Simulation summary

Calculations on Rb₂Sn₂H₅Br (No. 123) with PBE yield a V/N of 22.6 Å^3/atom.
With PBE, we obtain for BaSrFe4 (C2221) a V/N of 21.5 Å^3/atom.
Calculations on PbMnCl6 (Pmma) (on the lattice of PbTiCl6) with r2SCAN yield a total magnetic moment per atom of 0.49 μB/atom.
Calculations on SrLi4CTe (R3m) with PET-OMat-S (machine-learned potential) (remark: without LO-TO splitting) yield a top zone-centre optical mode of 496 cm^-1.
With r2SCAN+SOC, we obtain for Ba₂ZrSnO₆ (No. 225) a CBM effective mass of 0.46 mₑ.
Calculations on rock-salt TiN (No. 225) (+2% biaxial strain in the (001) plane) with rSCAN yield a V/N of 9.8 Å^3/atom. In experiments on unstrained TiN (Fm-3m), the volume is 9.51 Å³/atom (diffraction).
Calculations on zinc-blende SiGe (F-43m) (-1.6% biaxial strain in the (110) plane) with PET-MAD-S 1.6 (machine-learned potential) yield a V/N of 20.9 Å^3/atom.
Calculations on ReMoO6 (Cmmm) (+1.5% biaxial strain in the (100) plane) with PBE yield a V/N of 15.4 Å^3/atom.
With PBE, we obtain for InBN₂ (No. 160) a theoretical energy band gap of 0.78 eV.
Calculations on BaCdF₄ (No. 166) with revPBE+D3(BJ) yield a B_0 of 66 GPa.
With PBE0@PBE, we obtain for SnWO₅ (No. 31) (-3.6% uniaxial strain along [001]) a theoretical min. direct gap of 3.508 eV.
With HSE06@PBE, we obtain for an ultrathin sheet of SnPt₂S₆ a theoretical min. direct gap of 2.842 eV.
With MACE-MPA-0 (machine-learned potential), we obtain for HfSi₄C₃Ge₂ (No. 119) an isotropic shear modulus μ (Hill approximation) of 29.98 GPa, an E_VRH of 82.41 GPa, an elastic tensor component C11 of 162.2 GPa, an elastic tensor component C12 of 60.75 GPa, an elastic tensor component C13 of 93.32 GPa and an elastic tensor component C33 of 177.2 GPa.
With GFN1-xTB (tight binding), we obtain for ordered Hf₀.₂₅Ti₀.₇₅O₂ (No. 21) (remark: doubtful) a directionally averaged hole effective mass (harmonic mean) of 3.730 mₑ.
Calculations on Co2AgF6 (P42/mnm) with PBE+U yield a formation energy of -2.04 eV/atom.
Calculations on HfZr4N5 (R-3m) (+3% uniaxial strain along [0001]) with PBE yield an average transverse strain of -0.843 %.
With LDA, we obtain for WNi (No. 123) (+1.6% biaxial strain in the (001) plane) (remark: without LO-TO splitting) a top zone-centre optical mode of 216 cm^-1.
Calculations on ordered Ge₀.₁Si₀.₉ (No. 160) (+3% biaxial strain in the (0001) plane) with LDA (remark: doubtful: the gap is so narrow that the bands may be inverted) yield a directionally averaged hole effective mass (harmonic mean) of 0.214 mₑ.
Calculations on PtSe (P42/mmc) with r2SCAN yield a theoretical energy band gap of 0.20 eV.
Calculations on FePt (Pm-3m) with PBEsol (remark: not the ground state; doubtful) yield a density of states within about 0.2 eV of the Fermi energy of 1.381 states/eV per atom.
Calculations on PbCdH₄ (No. 123) with PBE yield a density of states within about 0.2 eV of the Fermi energy of 0.116 states/eV per atom.
With PBEsol, we obtain for an ultrathin sheet of MgNiClBr₃ a theoretical energy band gap of 0.81 eV.
With LAK, we obtain for HfNiGe₂ (No. 59) a density of states within about 0.4 eV of the Fermi energy of 0.361 states/eV per atom.
Calculations on VSe (P63/mmc) with PET-OMat-S (machine-learned potential) (remark: not the ground state) yield a V/N of 17.9 Å^3/atom. In the lab, it shows a volume of 16.59 Å³/atom (diffraction).